compound	symmetry	case	theory	remark	result	measured
BePb3Te3S	R3m	-	r2SCAN meta-GGA	-	mean atomic volume 34.3 Å³/atom	-
PbZrN2	R-3m	-	PET-OMAD-S (machine-learned potential)	-	lowest zone-center optical phonon frequency (negative if imaginary) 19.88 cm⁻¹	-
In3AlP2Sb2	P-4m2	-	GW (G₀W₀@r2SCAN)	-	calculated VBM–CBM gap 0.87 eV	-
TiB	Pnma	-2.4% (010) biaxial strain	r2SCAN meta-GGA	-	first-shell Ti bond distance (max.) 2.468 Å; out-of-plane strain ε⊥ for the (010) orientation 0.699 %	-
Rb2CaBr4	I4/mmm	-	PET-OMat-S (machine-learned potential)	-	elastic constant C44 4.71 GPa; Poisson's ratio (Hill) 0.297; aggregate compressional wave velocity VP 2.794 km/s; transverse acoustic velocity vT in polycrystalline form 1.501 km/s; θD^el 145.1 K	-
Hf6VCrMn8	I4/mmm	-	PET-OMat-S (machine-learned potential)	-	Hill-averaged shear modulus GH 57.79 GPa; Hill-averaged Young's modulus 150.4 GPa; elastic constant C11 197.4 GPa; elastic constant C12 110.3 GPa; elastic constant C13 68.66 GPa; elastic constant C33 246.5 GPa	-
Re7Fe	Fm-3m	-	MACE-MPA-0 (machine-learned potential)	-	lowest zone-center optical phonon frequency (negative if imaginary) 34.28 cm⁻¹	-
Pd6Co	C2/m	-	HSE06 hybrid DFT	-	calculated VBM–CBM gap 0.00 eV	-
CsCl-type BaS	-	at a pressure of 3 GPa	r2SCAN meta-GGA	-	me* 0.37 m_e	-
Hf6CN2	P-31m	-	DFT (PBEsol)	-	ΔEf -1.12 eV/atom	-
beta-W	-	-	LAK	doubtful: the k-mesh, or the interpolation on it, may be too coarse	electronic density of states near the Fermi level (within about 0.2 eV) 0.292 states/eV per atom	-
Bi2Sb4SeTe8	Cm	+3.6% (001) biaxial strain	GW (G₀W₀@r2SCAN)	-	calculated VBM–CBM gap 0.33 eV	-
CsNaInBi	R3m	-	HSE06 hybrid DFT	-	ΔEf -0.29 eV/atom	-
KNbO3	Pm-3m	uniaxial strain ε = +1% along [001]	MACE-MPA-0 (machine-learned potential)	-	mean atomic volume 13.4 Å³/atom	unstrained KNbO3 (P4mm): volume = 12.98 Å³/atom (diffraction)
LuAlB2O6	R-3	+0.8% (0001) biaxial strain	HSE06 hybrid DFT	-	lattice parameter a 4.714 Å; unit-cell edge length c 15.01 Å; ρ_calc 5.512 g/cc; mean nearest-neighbour (NN) spacing 1.522 Å; minimum distance from B to its nearest neighbors 1.378 Å; first-shell B bond distance (max.) 1.378 Å	-
WTiSi2	Pmn2_1	(010) in-plane biaxial strain of -3.6%, no out-of-plane cell relaxation	r2SCAN meta-GGA	-	electronic density of states near the Fermi level (within about 0.2 eV) 0.507 states/eV per atom; strain energy 60.33 meV/atom; mean biaxial stress (tension positive) -19.79 GPa	-